Computed values

We ran r2SCAN+rVV10 on carbon diselenide (P42/mnm, tetragonal) (remark: doubtful) and found that its electron effective mass m* is 1.11 mₑ.
We ran OFR2 on nickel monosilicide (Pmmn, orthorhombic) and found that its V/N is 11 Å³ per atom. When NiSi (Pnma) is measured, the volume is 12.10 Å³/atom (diffraction).
When SnPd5 (Pmmn, orthorhombic) is calculated with HSE06, the calculated band gap is 0.0 eV.
When CHF3 (P63, hexagonal) (pressurized to 3 GPa) is calculated with optPBE-vdW, the calculated band gap is 9.9 eV.
When CoTiHfSi2 (I-4m2, tetragonal) is calculated with PBEsol, the magnetic moment per atom is 0.2 Bohr magnetons per atom.
We ran HSE06@PBE on KH2PO3Se (Cm, monoclinic) (under +1.2% shear between [100] and [010]) and found that its calculated min. direct gap is 5.184 eV.
We ran rev-vdW-DF2 on SnTiS2Se2 (P-3m1, trigonal) and found that its V/N is 23 Å³ per atom.
When Rh8RuOs (P2/m, monoclinic) (under biaxial strain of -3% in the (100) plane) is calculated with PBEsol (remark: doubtful: the average over energy may be far from the value at the Fermi level itself, and can even change the other way), the average DOS within approximately ±0.2 eV of the Fermi level is 1.087 states/eV per atom.
We ran rSCAN on magnesium pyroarsenate (P-1, triclinic) and found that its electron effective mass m* is 0.43 mₑ.
We ran HSE06 on CsCuBr2 (P4/nmm) and found that its calculated band gap is 2.8 eV.
When Tl6WO12 (R-3) (+4.5% shear strain between [11-20] and [0001]) is calculated with HSE06, the calculated band gap is 1.4 eV.
We ran rev-vdW-DF2 on NiAlCl6 (C2/m) (+3% biaxial strain in the (100) plane) and found that its V/N is 22 Å³ per atom.
When CaGe2S3 (P-3m1, trigonal) is calculated with HISS (remark: without LO-TO splitting), the highest phonon wavenumber at q = 0 (without LO–TO splitting) is 294 cm-1.
When CoFe3Ta2 (P63/mmc, hexagonal) is calculated with MACE-MPA-0 (machine-learned potential), the lowest zone-center optical phonon frequency (negative if imaginary) is 59.40 cm-1.
We ran LDA on B2 RuTi (under +4.5% shear between [110] and [001]) and found that its average DOS within approximately ±0.2 eV of the Fermi level is 0.263 states/eV per atom and its average vF is 7.109 10⁵ m/s.
We ran PET-OMat-S (machine-learned potential) on Ni8PtFeMn2 (Cm, monoclinic) (under biaxial strain of +0.8% in the (100) plane) and found that its strain-induced change in total energy is 1.575 meV atom⁻¹ and its average in-plane stress (tensile positive) is 2.679 GPa.
When Al2Cd2Se3Te2 (P-3m1, trigonal) (under biaxial strain of -1.5% in the (0001) plane) is calculated with rev-vdW-DF2, the strain-induced change in total energy is 3.845 meV atom⁻¹ and the average in-plane stress (tensile positive) is -1.438 GPa.
When Ga3AlS4I4 (Cm, monoclinic) is calculated with r²SCAN (remark: doubtful), the electron effective mass m* is 0.42 mₑ.
When Bi2ThLi2 (P-3m1, trigonal) is calculated with r2SCAN+SOC, the mh* (harmonic average over directions) is 0.259 mₑ.
When C14H14N4O6 (P-1, triclinic) (pressurized to 0.5 GPa) is calculated with HSE06+D3, the unit-cell edge length a is 3.681 angstrom, the cell length b is 7.405 angstrom, the unit-cell edge length c is 12.28 angstrom, the mass per unit volume is 1.675 g cm⁻³, the mean distance to the closest neighbouring atom is 1.133 angstrom and the minimum first-shell coordination distance d_min of N is 1.017 angstrom. When C14H14N4O6 (P-1) is measured, a = 3.671, b = 7.603, c = 12.478 Å (single crystal, 100 K, single-crystal X-ray diffraction, on the paper's own axes).
When Rh5Co3 (P4/mmm, tetragonal) is calculated with PBEsol (remark: doubtful), the spin-orbit-induced magnetic anisotropy energy (positive for an easy axis) is -0.055 meV atom⁻¹ and the magneto-crystalline anisotropy energy (MAE) per volume (positive values favour an easy axis) is -0.714 MJ/m³.
When BiTaS4 (C2/m) is calculated with MS0 (remark: doubtful: it includes the strain energy of another functional's geometry), the formation enthalpy is -0.6 eV/atom.
When MgAu3 (I4/mmm, tetragonal) is calculated with r²SCAN, the elastic modulus C13 is 116.3 GPa, the elastic modulus C33 is 157.3 GPa, the elastic modulus C44 is 45.85 GPa, the Poisson's ratio (Voigt–Reuss–Hill average) is 0.387, the longitudinal sound velocity vl (polycrystalline) is 3.364 km s⁻¹ and the transverse acoustic velocity vT in polycrystalline form is 1.443 km s⁻¹.
When GeHfO3 (Pm-3m, cubic) (pressurized to 6 GPa) is calculated with TASK, the electron effective mass m* is 0.32 mₑ.